{"compound": "thulium nickel borocarbide", "space_group": "No. 139", "method": "r2SCAN", "longitudinal speed of sound [km/s]": 6.11, "transverse speed of sound [km/s]": 3.15, "Debye temperature [K]": 474, "experiment": "TmNi2B2C (phase not stated): Debye temperature 320 K (1.5 to 400 K, calorimetric, specific heat)"}
{"compound": "cesium tin triiodide", "space_group": "No. 62", "method": "r²SCAN+rVV10, corrected for spin-orbit coupling", "remark": "it relaxed far from the starting structure", "formation energy [eV/atom]": -1.04}
{"compound": "chalcopyrite copper indium sulfide", "space_group": "No. 122", "method": "r²SCAN+rVV10", "lattice constant a [Å]": 5.495, "lattice constant c [Å]": 11.094, "experiment": "a = 5.52 Å (298 K)"}
{"compound": "NaCrSi2O6", "space_group": "C2/c", "method": "revPBE", "volume [Å³/atom]": 11.1, "experiment": "volume 10.46 Å³/atom (diffraction)"}